Calculated properties

Sc4C2S (Cmcm) | DFT (r2SCAN) | K_0 120 GPa
HfMoN (P4/nmm, No. 129) | DFT (r2SCAN) | K_0 268 GPa
TiTe5 (Cmcm, No. 63) | r2SCAN+rVV10 | K_0 26 GPa
NaCa4B3N6 (Im-3m, No. 229) | DFT (r2SCAN) | K_0 90 GPa
B3 aluminum arsenide | r2SCAN+rVV10 | K_0 77 GPa [expt.: bulk modulus = 77 GPa (zincblende)]
CaPbF4 (P4/mmm, No. 123) | DFT (r2SCAN) | K_0 82 GPa
altaite (lead telluride) | r2SCAN+rVV10 | K_0 45 GPa [expt.: bulk modulus = 39.8 GPa]
Th2Al (I4/mcm, No. 140) | DFT (r2SCAN) | K_0 69 GPa